{"formula": "GaAlP₂", "sg": "R3m, No. 160", "xc": "HSE06", "lowest optical phonon at the zone centre (negative if imaginary) [cm⁻¹]": 74.19}
{"formula": "BaLa₂YRu", "sg": "P4/mmm, No. 123", "xc": "PBEsol", "resistivity times mean free path, ρλ (in the basal plane) [10⁻¹⁶ Ω m²]": 21.22, "resistivity times mean free path, ρλ (along c) [10⁻¹⁶ Ω m²]": 20.13, "Poisson's ratio (Hill average)": 0.304, "longitudinal speed of sound in a polycrystal [km/s]": 3.356, "transverse speed of sound in a polycrystal [km/s]": 1.779, "elastic Debye temperature [K]": 181.9}
{"formula": "AgSb₂", "sg": "P3̄m1, No. 164", "xc": "MS2", "remark": "doubtful", "mean Fermi velocity [10⁵ m/s]": 9.113}
{"formula": "Sr₃PBr₃", "sg": "Pm3̄m, No. 221", "xc": "PET-OMAD-S (machine-learned potential)", "remark": "without LO-TO splitting", "highest zone-center phonon frequency [cm⁻¹]": 188}
{"formula": "Ca₂PtIn", "sg": "P4/mmm, No. 123", "xc": "LDA", "remark": "doubtful", "mean Fermi velocity [10⁵ m/s]": 6.418}
{"formula": "ScBa2TaO6", "sg": "Amm2", "xc": "RS-DDH", "calculated smallest direct gap [eV]": 3.516, "experiment": "ScBa2TaO6 (Fm-3m): band gap = 4.66 eV (powder, diffuse reflectance)"}
{"formula": "Pd₃Zn", "sg": "Pm3̄m, No. 221", "xc": "revTPSS", "volume [Å³ per atom]": 14.2}
{"formula": "ScAl₂CNO", "sg": "R3̄m, No. 166", "case": "+3% axial strain in the [112̄0] direction", "xc": "SevenNet-l3i5+D3(BJ) (machine-learned potential)", "lowest optical phonon at the zone centre (negative if imaginary) [cm⁻¹]": 106.7}